| Formula | Symmetry | Case | Functional | Remark | Result | measured |
|---|---|---|---|---|---|---|
| tin(II) selenide | - | 2D form, biaxially strained in plane by -1% | GLLB-SC | - | calculated band gap 1.35 eV | - |
| ordered Sc0.5Al0.5N | P4/mmm | - | PW91 | - | volume per atom 10.2 A^3/atom | - |
| ZrTaTi2Si4 | Pmmm | - | optB86b-vdW | - | calculated band gap 0.00 eV | - |
| double perovskite Ba2ScNbO6 | Fm-3m | - | GGA-PBE | doubtful | εs 63.3 | Ba2ScNbO6 (phase not stated): static permittivity 35.7 (ceramic, microwave) |
| ordered BaZr0.5Ti0.5O3 | Fm-3m | +2% equibiaxial strain in (001) | rigid-ion Morse (force field) | - | E(ε) − E(0) 8.613 meV/atom; mean in-plane stress σ∥ (positive = tensile) 4.845 GPa | - |
| titanium orthosilicate | Cmmm | +0.8% equibiaxial strain in (001) | HSE06 | - | calculated minimum direct band gap 2.645 eV | - |
| ordered Hf0.25Ti0.75S2 | P-4m2 | lattice parameters set to HfZr3S8 values | GGA-PBE | doubtful: the gap is so narrow that the bands may be inverted | directionally averaged hole effective mass (harmonic mean) 0.257 mₑ | - |
| aluminium nitride | P6_3/mmc | uniaxial [11-20] strain of -0.75% | GW (G₀W₀@PBE) | - | calculated band gap 6.31 eV | unstrained AlN (wurtzite, P63mc): band gap 6.0 eV (300 K) |
| Sn2ZrSe6 | - | sheet | r²SCAN | doubtful: it includes the strain energy of another functional's geometry | ΔEf -0.75 eV atom⁻¹ | - |
| Ag3In | Cmmm | - | GGA-PBE | doubtful | mean density of states in a window of roughly ±0.2 eV centred on EF 0.317 states/eV per atom; ⟨vF⟩ 10.36 10⁵ m/s; structural energy difference relative to the P-6m2 form 38.23 meV/atom | - |
| C1 Hf1 Si1 W1 | R3m | - | r²SCAN | - | ΔEf -0.32 eV atom⁻¹ | - |
| CdHgSTe | R3m | - | PBEsol+D3 | without LO-TO splitting | top zone-centre optical mode 288 cm^-1 | - |
| Al2 Ga1 Gd1 O6 | Cm | - | GGA-PBEsol | - | ΔEf -2.69 eV atom⁻¹ | - |
| Fe2 Ni1 Pt1 | P4/mmm | - | GGA-PBEsol | - | volume per atom 12.1 A^3/atom | - |
| gadolinium oxyselenide | P-3m1 | uniaxial [0001] strain of -0.75% | HSE06 | - | largest single-site spin moment (m_max) 6.867 μB | - |
| zinc-blende boron monophosphide | F-43m | uniaxial [111] strain of +3% | GFN1-xTB (tight binding) | - | softest optical mode frequency at q = 0 (negative if unstable) 740.6 cm^-1 | - |
| Mg1 O3 Zn2 | P3m1 | +1.5% (0001) biaxial strain, out-of-plane dimension fixed | PBE+D3(BJ) | - | calculated band gap 1.23 eV | Mg1 O3 Zn2 (alloy, P63mc): band gap 3.99 eV (film, optical transmission) |
| Co2 Cu3 Ni3 | P4mm | -1% equibiaxial strain in (110) | GGA-PBEsol | - | volume per atom 10.6 A^3/atom | - |
| Cl1 P1 Si1 | P1 | uniaxial [001] strain of -1.6% | r2SCAN+D3(BJ) | - | cell length a 5.448 angstrom; b lattice parameter 5.448 angstrom; lattice constant c 6.065 angstrom; theoretical density 2.019 g/cc; ⟨dNN⟩ 2.074 angstrom; minimum first-shell coordination distance d_min of Si 2.050 angstrom | - |
| ordered Cd0.2Zn0.8S | R3m | +2.4% equibiaxial strain in (10-10) | GGA-PBE | - | directionally averaged hole effective mass (harmonic mean) 0.561 mₑ; E(ε) − E(0) 8.856 meV/atom; mean in-plane stress σ∥ (positive = tensile) 2.745 GPa | - |
| ordered Si0.5Ge2.5N4 | Pm | +1.6% (001) biaxial strain, out-of-plane dimension fixed | rSCAN | - | calculated band gap 2.73 eV | - |
| Li2GeTeO6 | R3 | +2% biaxial strain in the (0001) plane | GGA-PBEsol | - | calculated band gap 1.51 eV | unstrained Li2GeTeO6 (R3): band gap 4.65 eV (powder, diffuse reflectance) |
| lonsdaleite (C) | P63/mmc | - | GGA-PBEsol | - | theoretical density 3.537 g/cc; ⟨dNN⟩ 1.536 angstrom; cell length a 2.501 angstrom; lattice constant c 4.164 angstrom; mean bond length between the C site and its 4 nearest neighbours 1.542 angstrom | a = 2.518, c = 4.183 Å (polycrystal, XRD Rietveld refinement); C (phase not stated): density 3.5 g/cm³ (293 K, higher of two allotrope values) |
| Ge1 O4 Zn3 | P3m1 | - | GGA-PBE | - | ΔEf -1.20 eV atom⁻¹ | - |
| Mo2 Ni1 Pt1 | Pmmm | - | r²SCAN | - | mean density of states in a window of roughly ±0.2 eV centred on EF 0.768 states/eV per atom; ⟨vF⟩ 3.741 10⁵ m/s | - |
| Cs2 Hg1 S1 | Fm-3m | - | GGA-PBEsol | - | εs 24.2 | - |
| ordered Ge0.5Si0.5C | P3m1 | +3.6% equibiaxial strain in (11-20) | GFN1-xTB (tight binding) | - | volume per atom 12.5 A^3/atom | - |
| Ga2Al2SbAs3 | Cm | - | PBE+D3(BJ) | - | me* 0.06 mₑ | - |
| NaZnCO3F | P-6m2 | at 4 GPa | GGA-PBE | - | me* 0.43 mₑ | - |
| Al1 Bi2 O6 Tl1 | P4/mmm | - | HSE06 | - | calculated band gap 0.00 eV | - |
| Si1 Te6 Ti2 | C2/m | +2% equibiaxial strain in (001) | PBE+D3(BJ) | - | volume per atom 26.2 A^3/atom | - |
| C1 Hf2 N3 Ti2 | R3m | - | PET-OMat-S (machine-learned potential) | - | softest optical mode frequency at q = 0 (negative if unstable) 86.16 cm^-1 | - |